## manganese tungsten oxide (MnWO4) in I41/a, No. 88
r2SCAN+U results
atomic volume: 11.6 A^3/atom
experiment: MnWO4 (P2/c): volume = 11.58 Å³/atom (diffraction)

## TlSbSe2 in P21/m, No. 11
r2SCAN+rVV10 results
atomic volume: 28.0 A^3/atom
experiment: TlSbSe2 (Cmmm): volume = 28.21 Å³/atom (diffraction)